{"compound": "CdZn3Se4", "space_group": "P-43m", "method": "G₀W₀@r2SCAN", "min. Eg^dir (G0W0, r2SCAN start) [eV]": 2.37, "difference between the direct and fundamental band gaps (G0W0 from r2SCAN) [eV]": 0.00, "experiment": "CdZn3Se4 (alloy, F-43m): band gap = 2.46 eV (film, 15 K, photoluminescence)"}
{"compound": "trigonal Ta2BaO6", "space_group": "No. 162", "method": "G₀W₀@r2SCAN", "min. Eg^dir (G0W0, r2SCAN start) [eV]": 6.80, "difference between the direct and fundamental band gaps (G0W0 from r2SCAN) [eV]": 0.17, "experiment": "Ta2BaO6 (tetragonal, P4/mbm): band gap = 3.8 eV"}
{"compound": "wolframite-type TaScO4", "space_group": "No. 13", "method": "G₀W₀@r2SCAN", "min. Eg^dir (G0W0, r2SCAN start) [eV]": 6.32, "difference between the direct and fundamental band gaps (G0W0 from r2SCAN) [eV]": 0.00}